| Crystal | Symmetry | System | Theory | Remark | Result | measured |
|---|---|---|---|---|---|---|
| ordered Hg$_{0.75}$Zn$_{0.25}$Te | P$\bar{4}$m2 | -1.2% (001) biaxial strain | PET-OMAD-S (machine-learned potential) | without LO-TO splitting | highest optical phonon frequency at Γ 176 cm^-1 | - |
| ZnO | F-43m | +1.6% uniaxial strain along [111] | DFT-PBE | - | volume per atom 12.4 Å³ per atom | unstrained ZnO (P63mc): volume = 11.90 Å³/atom (298 K, diffraction) |
| MnMoAs$_2$Cl$_2$ | Cm | +2.4% (001) biaxial strain | rev-vdW-DF2 | - | density of electronic states g(E) within roughly 0.2 eV on either side of the Fermi level 0.531 states/eV per atom; spin polarization near the Fermi level -11.46 %; largest local spin magnetic moment μ$_{spin}$ 2.108 μ_B; elastic strain energy 6.580 meV per atom; mean in-plane stress σ$_∥$ (positive = tensile) 2.156 GPa | - |
| CoAgCuAl | I$\bar{4}$m2 | - | DFT-PBEsol | - | density of electronic states g(E) within roughly 0.4 eV on either side of the Fermi level 0.885 states/eV per atom; largest local spin magnetic moment μ$_{spin}$ 0.938 μ_B | - |
| NaBiS$_2$ (sodium bismuth disulfide) | P4/mmm | - | DFT-PBE | - | volume per atom 23.3 Å³ per atom | - |
| SrTiNi2As2 | R3m | - | DFT-PBEsol | - | enthalpy of formation -0.71 eV per atom | - |
| SnGeSi6 | R3m | at 3 GPa | PET-MAD-S 1.6 (machine-learned potential) | without LO-TO splitting | highest optical phonon frequency at Γ 499 cm^-1 | - |
| NaZrS$_2$ | R3m | - | DFT (LDA) | - | lowest ω$_{opt}$(Γ) (< 0 if imaginary) 142.1 cm^-1 | - |
| HfZr3O8 | C222 | - | DFT-PBE | doubtful | hole effective mass (harmonic mean over directions) 2.029 mₑ | - |
| IrPd$_3$Si$_4$ | Pm | - | PET-OMat-S (machine-learned potential) | - | enthalpy of formation -0.58 eV per atom | - |
| ordered Zr$_{0.5}$Ti$_{0.5}$Si | Pmn2$_1$ | -1.2% (001) biaxial strain | DFT-PBE | - | d$_{max}$ from Si to its first coordination shell 2.935 angstrom; (001) out-of-plane strain 0.633 % | - |
| ZrNCl | R-3m | -4.5% biaxial strain in the (0001) plane, other dimensions held | PET-OMat-S+D3(BJ) (machine-learned potential) | - | elastic strain energy 63.51 meV per atom; mean in-plane stress σ$_∥$ (positive = tensile) -14.76 GPa | - |